crystal; symmetry; case; method; remark; result; expt.
RhLuF₆; R3̄; -; WC; doubtful; electron band mass 1.72 m_e; -
MoP; P-6m2; -3% biaxial strain in the (11-20) plane; HSE06; without LO-TO splitting; highest-frequency Γ mode without LO–TO splitting 453 cm⁻¹; unstrained MoP (P-6m2): highest zone-centre phonon = 409 cm⁻¹ (single crystal, Raman at room temperature)
ThLi₂Rb₂O₄; C2/m; -; PBEsol; without LO-TO splitting; highest-frequency Γ mode without LO–TO splitting 566 cm⁻¹; -
V₂ScYO₈; I4̄; -0.75% (001) biaxial strain; DD-r2SCANH; -; theoretical minimum direct band gap 4.721 eV; -
CdCs₂Cl₃I; I4mm; -; PET-MAD-S 1.6 (machine-learned potential); without LO-TO splitting; highest-frequency Γ mode without LO–TO splitting 216 cm⁻¹; -
ZnNi₂Sc₃; P4/mmm; -; r²SCAN; -; formation energy -0.46 eV atom⁻¹; -
CrPdNi4; F-43m; -; MS-PBEl; not the ground state; "D(E) averaged from about 0.2 eV below to about 0.2 eV above EF 1.603 states/eV per atom; spin polarisation in the vicinity of the Fermi level 17.26 %; largest atomic spin magnetic moment 3.301 Bohr magnetons"; -
Ca2AlC4; I4/mmm; -; PBEsol; -; D(E) averaged from about 0.2 eV below to about 0.2 eV above EF 0.539 states/eV per atom; -
In3AlAs2Sb2; Pmm2; +2% uniaxial strain along [010]; PET-OMAD-S (machine-learned potential); without LO-TO splitting; highest-frequency Γ mode without LO–TO splitting 313 cm⁻¹; -
tetragonal scheelite NbLuO₄; -; -; r²SCAN; doubtful; electron band mass 2.30 m_e; -
Sc₆Ca₄O₁₃; I4̄3m; -; HSE12s; -; lowest zone-centre optic mode frequency (negative when imaginary) 57.88 cm⁻¹; -
ScTaB4; Immm; -; HSE06; -; atomic volume 9.3 A^3/atom; -
orthorhombic perovskite TiMgO₃; -; -; r²SCAN; -; theoretical minimum direct band gap 2.869 eV; TiMgO3 (geikielite, R-3): band gap = 3.7 eV
bromellite (BeO); -; uniaxial strain ε = +1% along [11̄00]; HISS; -; theoretical band-gap energy 10.76 eV; "unstrained BeO (P63mc): band gap = 10.59 eV (ground-state structure, not zinc-blende; at Γ)"
ordered GaP₀.₆Sb₀.₄; R3m; -; HSE06; doubtful: the gap is so narrow that the bands may be inverted; electron band mass 0.13 m_e; -
Hf2RhAu3; P4mm; +1% uniaxial strain along [110]; HISS; -; theoretical band-gap energy 0.00 eV; -